Computed values

With DFT-r2SCAN, we obtain for Li₁₀B₁₄O₂₅Cl₂ (F23, No. 196) a dω/dP of the highest-frequency phonon of 6.7 cm-1/GPa, a mode Grüneisen parameter γ of the highest optical phonon of 0.52, a smallest Gruneisen parameter of phonon modes at 50 cm-1 and above of 0.05 and a B0 of 107 GPa.
With DFT-r2SCAN, we obtain for Be2SnSiP4 (I-4) a dω/dP of the highest-frequency phonon of 12.3 cm-1/GPa, a mode Grüneisen parameter γ of the highest optical phonon of 1.82, a smallest Gruneisen parameter of phonon modes at 50 cm-1 and above of -0.5 and a B0 of 88 GPa.
Calculations on NiC2O4 (P21/c) with r²SCAN+U yield a dω/dP of the highest-frequency phonon of 2.6 cm-1/GPa, a mode Grüneisen parameter γ of the highest optical phonon of 0.09, a smallest Gruneisen parameter of phonon modes at 50 cm-1 and above of -0.25 and a B0 of 57 GPa.
With r²SCAN+U, we obtain for Mg5NiO6 (C2/m) a dω/dP of the highest-frequency phonon of 3.9 cm-1/GPa, a mode Grüneisen parameter γ of the highest optical phonon of 1.17, a smallest Gruneisen parameter of phonon modes at 50 cm-1 and above of 0.91 and a B0 of 174 GPa.
Calculations on MgO₂ (magnesium peroxide) (Pa3̄, No. 205) with DFT-r2SCAN yield a dω/dP of the highest-frequency phonon of 3.9 cm-1/GPa, a mode Grüneisen parameter γ of the highest optical phonon of 0.61, a smallest Gruneisen parameter of phonon modes at 50 cm-1 and above of 0.11 and a B0 of 143 GPa.
Calculations on orthorhombic copper germanate with r²SCAN+rVV10 yield a dω/dP of the highest-frequency phonon of 0.4 cm-1/GPa, a mode Grüneisen parameter γ of the highest optical phonon of 0.02, a smallest Gruneisen parameter of phonon modes at 50 cm-1 and above of -1.02 and a B0 of 48 GPa. Measurements on CuGeO3 (Pmma) find a bulk modulus of 40 GPa (energy-dispersive synchrotron X-ray diffraction).
Calculations on 1T-tin diselenide (P3̄m1, No. 164) with r²SCAN+rVV10 yield a dω/dP of the highest-frequency phonon of 1.1 cm-1/GPa, a mode Grüneisen parameter γ of the highest optical phonon of 0.11, a smallest Gruneisen parameter of phonon modes at 50 cm-1 and above of 0.11 and a B0 of 25 GPa.
Calculations on InAlO₃ (R3̄, No. 148) with DFT-r2SCAN yield a dω/dP of the highest-frequency phonon of 4.7 cm-1/GPa, a mode Grüneisen parameter γ of the highest optical phonon of 1.43, a smallest Gruneisen parameter of phonon modes at 50 cm-1 and above of 0.85 and a B0 of 209 GPa.
With DFT-r2SCAN, we obtain for Sr₂CuInO₃S (P4/nmm, No. 129) a dω/dP of the highest-frequency phonon of 10.6 cm-1/GPa, a mode Grüneisen parameter γ of the highest optical phonon of 1.49, a smallest Gruneisen parameter of phonon modes at 50 cm-1 and above of 0.21 and a B0 of 92 GPa.
Calculations on PrNi₂B₂C (I4/mmm, No. 139) with DFT-r2SCAN yield a dω/dP of the highest-frequency phonon of 6.0 cm-1/GPa, a mode Grüneisen parameter γ of the highest optical phonon of 0.86, a smallest Gruneisen parameter of phonon modes at 50 cm-1 and above of 0.86 and a B0 of 180 GPa.
With DFT-r2SCAN, we obtain for RbGaCr₂O₈ (C2/m, No. 12) a dω/dP of the highest-frequency phonon of 2.8 cm-1/GPa, a mode Grüneisen parameter γ of the highest optical phonon of 0.06, a smallest Gruneisen parameter of phonon modes at 50 cm-1 and above of -0.01 and a B0 of 24 GPa.
Calculations on ZrGeTe₄ (Cmc2₁, No. 36) with r²SCAN+rVV10 yield a dω/dP of the highest-frequency phonon of 5.3 cm-1/GPa, a mode Grüneisen parameter γ of the highest optical phonon of 0.57, a smallest Gruneisen parameter of phonon modes at 50 cm-1 and above of -0.07 and a B0 of 26 GPa.
With DFT-r2SCAN, we obtain for wolframite-type indium niobate a dω/dP of the highest-frequency phonon of 4.8 cm-1/GPa, a mode Grüneisen parameter γ of the highest optical phonon of 1.09, a smallest Gruneisen parameter of phonon modes at 50 cm-1 and above of -1.7 and a B0 of 181 GPa. In the lab, it shows a bulk modulus of 179 GPa (wolframite).
With DFT-r2SCAN, we obtain for orthorhombic SRO a dω/dP of the highest-frequency phonon of 7.9 cm-1/GPa, a mode Grüneisen parameter γ of the highest optical phonon of 2.37, a smallest Gruneisen parameter of phonon modes at 50 cm-1 and above of 0.36 and a B0 of 190 GPa. In experiments on it, the bulk modulus is 171.5 GPa (polycrystal, speeds of sound).
Calculations on TiRu₃O₈ (Immm, No. 71) with DFT-r2SCAN yield a dω/dP of the highest-frequency phonon of 4.8 cm-1/GPa, a mode Grüneisen parameter γ of the highest optical phonon of 1.68, a smallest Gruneisen parameter of phonon modes at 50 cm-1 and above of -6.2 and a B0 of 255 GPa.
Calculations on Ba₃SiS₅ (Pnma, No. 62) with r²SCAN+rVV10 yield a dω/dP of the highest-frequency phonon of 6.9 cm-1/GPa, a mode Grüneisen parameter γ of the highest optical phonon of 0.55, a smallest Gruneisen parameter of phonon modes at 50 cm-1 and above of 0.37 and a B0 of 45 GPa.